First-principles data

crystal; symmetry; measured; method; result
Hf2Ti2GeSi; P4mm; -; vdW-DF-cx; DOS near E_F (about ±0.2 eV) 0.810 states/eV per atom
rock-salt ZrN; Fm-3m; ZrN (Fm-3m): plasma energy 8.08 eV (film, Drude-Lorentz fit to a published dielectric function); r²SCAN; "DOS near E_F (about ±0.2 eV) 0.323 states/eV per atom; mean carrier speed at the Fermi energy 10.47 10⁵ m/s; orientationally averaged unscreened plasma frequency 8.907 eV; direction-averaged ρλ 6.690 10⁻¹⁶ Ω m²"